DFT results

Compound & Space group & measured & Method & Result \\
\hline
(PH4)(H2PO2) & Cmme, no. 67 & - & r²SCAN+D4 & ΔH_f -0.59 eV atom⁻¹ \\
Li2BaAs2 & I4/mmm, no. 139 & - & GGA-PBE & volume per atom 22.2 Å³/atom \\
Sr2Co2O5 & Pmmm, no. 47 & Sr2Co2O5 (Ima2): volume = 13.36 Å³/atom (diffraction) & r²SCAN & volume per atom 12.6 Å³/atom \\
La2ScMoO6 & P21/c & - & r²SCAN & largest atom-resolved magnetic moment 1.58 μ_B; energy gain of the FM state over the most stable alternative spin configuration -14.7 meV per magnetic atom \\